{"formula": "Pb2HgS3", "sg": "Cmcm", "xc": "PET-MAD-S 1.6 (machine-learned potential)", "remark": "without LO-TO splitting", "top optical phonon [cm-1]": 265}
{"formula": "nitrogen", "sg": "P6₃/mmc", "case": "at 1.5 GPa", "xc": "MACE-MPA-0+D3(BJ) (machine-learned potential)", "remark": "without LO-TO splitting", "top optical phonon [cm-1]": 2434, "expt.": "N2 (Pa-3) at ambient pressure: highest zone-centre phonon 2328 cm⁻¹ (Raman)"}
{"formula": "Cd₂BeTe₃", "sg": "Cmc2₁", "xc": "PBEsol", "lowest optical phonon at the zone centre (negative if imaginary) [cm⁻¹]": 34.41, "mean lattice thermal conductivity at 300 K [W/(m K)]": 4.749, "mean lattice thermal conductivity at 300 K with a single isotope of each element [W/(m K)]": 4.846}
{"formula": "Ti₃GeN₄O₂", "sg": "P1", "xc": "r2SCAN", "volume [Å³/atom]": 15.8}
{"formula": "InAu₂Pd", "sg": "P4/mmm", "xc": "LDA", "density of states within about 0.2 eV of the Fermi level [states/eV per atom]": 0.453, "mean Fermi velocity [10⁵ m/s]": 6.728}
{"formula": "dinickel boride", "sg": "P6₃/mmc", "case": "on the lattice of Pt2B", "xc": "PBEsol+DMFT", "largest lasting moment of a d shell in the paramagnet [μB]": 0.102, "largest instantaneous moment of a d shell [μB]": 1.046, "mass enhancement of the quasiparticles": 1.403}
{"formula": "IrCaN", "sg": "P4₂/mmc", "xc": "SCAN+rVV10", "energy of formation [eV/atom]": -0.72}
{"formula": "Sr2IrCuC", "sg": "P4/mmm", "xc": "PBEsol", "theoretical band gap [eV]": 0.00}
{"formula": "Al₂GaB₂N₅", "sg": "R3m", "case": "-2.25% biaxial strain in the (0001) plane, other dimensions held", "xc": "r2SCAN", "energy relative to the unstrained cell [meV/atom]": 17.76, "mean in-plane stress, positive in tension [GPa]": -14.46}
{"formula": "ScLa₂", "sg": "Cmcm", "xc": "r2SCAN+SOC", "volume [Å³/atom]": 33.2}
{"formula": "Ag₂Na₄Rb₂S₃O", "sg": "Pm", "xc": "PBEsol", "remark": "doubtful: it relaxed to a cell whose proportions differ from the given one's by over 8%", "mean electronic relative permittivity": 3.685, "long-wavelength refractive index (mean over directions)": 1.920}
{"formula": "ZrTiSb", "sg": "I4mm", "xc": "r2SCAN+SOC", "theoretical band gap [eV]": 0.00}